formula; space group; case; experimental value; theory; remark; result
Ni7Fe2Mn5; P4/mmm; biaxially strained by +3.6% in the (001) plane, cell otherwise fixed; -; SevenNet-l3i5 (machine-learned potential); -; "strain energy 32.40 meV/atom; average in-plane normal stress (+ tensile, − compressive) 10.76 GPa"
CrMoW2N4; P-6m2; -; -; PBEsol+DMFT; -; "highest long-lived on-site d-electron moment in the paramagnetic (PM) phase 0.803 μB; maximum equal-time d-shell moment 2.067 μB; ratio of the quasiparticle effective mass to the band mass 1.427"
C14H8Fe2N6O4S4; P-1; at 6 GPa; -; TM; -; magnetic moment 0.05 μB/atom
CoLaBa2O6; Fm-3m; under biaxial strain of +2% in the (001) plane; -; GAM; -; calculated Eg 0.00 eV
dicobalt boride (Co2B); I4/mcm; -; -; HSE06; -; bulk modulus B 264 GPa
wurtzite zinc sulfide; -; under biaxial strain of +3% in the (11-20) plane; unstrained ZnS (F-43m): highest zone-centre phonon = 277 cm⁻¹ (Raman scattering at room temperature); r2SCAN; without LO-TO splitting; top zone-centre optical mode 317 cm-1
Co2NpGe2; I4/mmm; -; -; HSE06; doubtful: the cells may be in different spin or electronic states, so their differences needn't come from the stated change; magnetic moment 0.70 μB/atom
Ga6P2AsSb3; P3m1; -; -; HSE06; doubtful: the gap is so narrow that the bands may be inverted; harmonic mean of the directional hole effective masses 0.125 mₑ
MgPb5Se3Te3; P3m1; -; -; MACE-MPA-0 (machine-learned potential); -; "second-order elastic constant C44 30.98 GPa; Poisson's ratio νH in the Hill approximation 0.302; longitudinal acoustic velocity (polycrystalline average) 3.033 km/s; polycrystalline transverse sound velocity 1.614 km/s; elastic Debye temperature θD 170.8 K"
SnSr2S3; C2/m; -; -; SevenNet-l3i5 (machine-learned potential); -; E_f -1.53 eV per atom
Ru2MoTi; P4/mmm; -; -; PBEsol; -; "second-order elastic constant C33 364.8 GPa; second-order elastic constant C44 120.0 GPa; Poisson's ratio νH in the Hill approximation 0.318; longitudinal acoustic velocity (polycrystalline average) 6.428 km/s; polycrystalline transverse sound velocity 3.321 km/s; elastic Debye temperature θD 456.6 K"
CdRbK3P2; R3m; -; -; PET-MAD-S 1.6 (machine-learned potential); -; volume 37.2 Å³ per atom
MgAuPd2; P42/mmc; uniaxial strain ε = +1% along [110]; -; EAM (force field); -; "strain energy 0.367 meV/atom; uniaxial stress (tension positive) 0.731 GPa"
AlZnBa2; Imm2; biaxially strained by -2.25% in the (100) plane, cell otherwise fixed; -; HSE06; doubtful: the k-mesh, or the interpolation on it, may be too coarse; "N(E) within ~0.2 eV of EF 0.529 states/eV per atom; ⟨vF⟩ 4.357 10⁵ m/s; strain energy 7.189 meV/atom"
Pt2AgS4; P2/m; -; -; MACE-MPA-0 (machine-learned potential); -; "Hill shear modulus 26.95 GPa; E_Hill 73.02 GPa; Poisson's ratio νH in the Hill approximation 0.355; longitudinal acoustic velocity (polycrystalline average) 3.998 km/s; polycrystalline transverse sound velocity 1.896 km/s; elastic Debye temperature θD 234.7 K"
GaCdSbS; R3m; under biaxial strain of -1.5% in the (11-20) plane; -; r2SCAN; -; volume 26.7 Å³ per atom
C2H7N3O2; P-1; -; -; HSE06+D3(BJ); -; "calculated Eg (direct) 5.280 eV; harmonic mean of the directional hole effective masses 3.647 mₑ"
Ir2FeMo; P4/mmm; uniaxial strain ε = -2.4% along [001]; -; r2SCAN; -; "N(E) within ~0.2 eV of EF 0.663 states/eV per atom; ⟨vF⟩ 4.207 10⁵ m/s; strain energy 10.76 meV/atom; uniaxial stress (tension positive) -10.50 GPa"
C2N4O4Te3; C2/c; uniaxial strain ε = +3% along [100]; -; HSE06+D3; -; calculated Eg 1.28 eV
Al5Cu2NiCoRu; Amm2; uniaxial strain ε = -3.6% along [001]; -; HSE06; -; calculated Eg 0.00 eV
Cr2MnSiSe6; R3; under biaxial strain of +1% in the (0001) plane; -; LDA; -; magnetic moment 1.09 μB/atom
Pb3SSeTe; P3m1; -; -; MACE-MPA-0 (machine-learned potential); -; lowest Γ-point phonon frequency excluding acoustic modes (imaginary reported as negative) 30.05 cm-1
Li8SnPbO8; Amm2; -; -; PET-OMAD-S+D3(BJ) (machine-learned potential); -; volume 10.2 Å³ per atom
Cd2Pd4Mg3; P-3m1; fixed Mg3Pd4In2 cell; -; LDA; -; N(E) within ~0.2 eV of EF 0.355 states/eV per atom